DFT results

- CdK4P2 (R-3m, No. 166): HSE06@PBE calculated energy gap 1.46 eV
- CdSnO2 (P4mm): HSE06 calculated energy gap 1.28 eV
- MoW2Si6 (C2/m, No. 12), +0.5% equibiaxial strain in (001): PBEsol calculated energy gap 0.00 eV
- ordered SnGe1.5Si0.5N4 (Cm, No. 8): HSE06@PBE calculated energy gap 2.34 eV
- AgLi2Sb (F-43m, No. 216): GW (G₀W₀@PBE) calculated energy gap 0.56 eV
- ordered In0.625Ga0.375Se (P3m1, No. 156), sheared by +3.6% between the [0001] and [1-100] axes: HSE06@PBE calculated energy gap 1.00 eV
- ordered YScAl0.5In1.5N4 (P2, No. 3): B3LYP calculated energy gap 2.52 eV
- Sc3In2N5 (R-3m): PBEsol calculated energy gap 1.12 eV
- PdMn (Pm-3m), at 10 GPa: MS2 calculated energy gap 0.00 eV [experimental value: PdMn (P4/mmm) at ambient pressure: band gap 0 eV (metallic, no gap)]
- NiCoMoSi6 (I4mm, No. 107): LDA calculated energy gap 0.00 eV
- Ti2AlCuO6 (R3, No. 146), -1.5% equibiaxial strain in (0001): HSE06 calculated energy gap 2.21 eV
- ordered Sn0.1Si0.9 (R3m, No. 160), sheared by +0.75% between the [11-20] and [0001] axes: PBE calculated energy gap 0.00 eV
- ordered Hf0.5Zr0.5S0.5Se1.5 (P3m1, No. 156): GW (G₀W₀@PBE) calculated energy gap 0.84 eV
- HgCd2S3 (I-4m2, No. 119): PBEsol calculated energy gap 0.44 eV
- TiSnPb2O6 (R3m, No. 160): PBEsol calculated energy gap 2.51 eV
- WTiO4 (Cmmm), +2.4% shear strain between [100] and [010]: PBE calculated energy gap 0.00 eV
- Cd2PbSSe2 (P-3m1, No. 164): PBE calculated energy gap 0.23 eV
- Ge3N4 (P31c): HSE06@PBE calculated energy gap 3.68 eV
- ordered SnS1.5Se0.5 (P3m1, No. 156), -2.4% equibiaxial strain in (0001): HSE06@PBE calculated energy gap 1.04 eV
- ferroelectric TaLiO3 (R3c, No. 161), relaxed from R3c: PBE0@PBE calculated energy gap 6.26 eV [experimental value: optical gap 4.7 eV (near-stoichiometric ferroelectric TaLiO3, UV-visible-NIR absorption)]
- CsRbZrBr3I3 (C2): HSE06@PBE calculated energy gap 3.09 eV
- stannite-type GaZn2CuS4, uniaxial [001] strain of -1%: PBE+rVV10L calculated energy gap 1.34 eV
- AlYIn2N4 (P3m1, No. 156): HSEsol calculated energy gap 1.61 eV
- GeSiN2O (Cc): PBE0@PBE calculated energy gap 5.95 eV
- cubic PbTiO3 (Pm-3m), at 2.5 GPa: HSE06 calculated energy gap 2.74 eV
- cuprite-type Ag2O, sheared by +2.4% between the [001] and [110] axes: r2SCAN calculated energy gap 0.22 eV [experimental value: unstrained Ag2O (Pn-3m): band gap 1.2 eV (approximate value)]
- TiHf2SiO8 (I-4m2, No. 119): GW (G₀W₀@PBE) calculated energy gap 6.11 eV
- chalcopyrite BeSiN2, uniaxial [001] strain of +0.8%: HSE06@PBE calculated energy gap 4.92 eV
- cubic ZrBaO3 (Pm-3m, No. 221), +4.5% biaxial strain parallel to (001), zero out-of-plane strain: AM05 calculated energy gap 2.82 eV [experimental value: unstrained ZrBaO3 (perovskite, Pm-3m): band gap 5.0 eV (powder, optical spectroscopy)]
- Li2PbNb2O7 (I4/mmm): PBEsol calculated energy gap 1.57 eV
- Ir2MgO4 (Fd-3m, No. 227), +3% equibiaxial strain in (001): HSE06@PBE calculated energy gap 2.44 eV
- MoTiCaO6 (P312, No. 149), uniaxially strained by +2% along [0001], zero transverse strain: r2SCAN calculated energy gap 3.02 eV